| formula | symmetry | system | observed | theory | remark | highest phonon wavenumber at q = 0 (without LO–TO splitting) [1/cm] |
|---|---|---|---|---|---|---|
| WZ InP | - | uniaxial [0001] strain of +4.5% | InP (F-43m): highest zone-centre phonon = 304 cm⁻¹ (at room temperature, by Raman scattering, on a single crystal) | GFN1-xTB (tight binding) | without LO-TO splitting | 326 |
| ScZnInO₄ | R3m | under biaxial strain of +3% in the (0001) plane | - | DFT-PBEsol | without LO-TO splitting | 599 |